* Fe2OTe, sheet: PBE+U (remark: doubtful: the cells may differ in a second way, such as a distortion that only some of them made, so their differences needn't come from the stated change) total magnetic moment per atom 1.8 Bohr magnetons per atom
* SbVAs2Cl2 in P3m1: PBE+D3(BJ) total magnetic moment per atom 0.1 Bohr magnetons per atom
* CuRh2O4 in Fd-3m: LDA+U total magnetic moment per atom 0.1 Bohr magnetons per atom
* MnCoZn₁₂ intermetallic in Cmmm, no. 65: DFT-PBE total magnetic moment per atom 0.0 Bohr magnetons per atom
* Fe₇Co₆Ni intermetallic in P2/m, no. 10: DFT-PBEsol total magnetic moment per atom 2.2 Bohr magnetons per atom
* strontium zinc vanadium oxide (Sr₃ZnVO₆) in Cc, no. 9: DFT (r2SCAN) total magnetic moment per atom 0.1 Bohr magnetons per atom
* MgCo₃Ni₃Sn₆ intermetallic in Cmm2, no. 35, under biaxial strain of +0.8% in the (001) plane: DFT-PBE total magnetic moment per atom 0.1 Bohr magnetons per atom
* SrMnBi2 in I-4m2: B3LYP total magnetic moment per atom 0.0 Bohr magnetons per atom
* Heusler Co2MnGa in Fm-3m, at 12 GPa: DFT-PBEsol total magnetic moment per atom 1.0 Bohr magnetons per atom [experimental value: Co2MnGa (L21 full Heusler (Cu2MnAl type), Fm-3m) at ambient pressure: saturation moment per atom = 1.012 μB (magnetometry)]
* tin iron niobium oxide (Sn₂FeNbO₆) in P4/mmm, no. 123: hybrid DFT (HSE06) total magnetic moment per atom 0.5 Bohr magnetons per atom
* CsCl-type cobalt monosilicide: DFT-PBEsol total magnetic moment per atom 0.3 Bohr magnetons per atom
* RuCo in R-3m: revPBE total magnetic moment per atom 0.0 Bohr magnetons per atom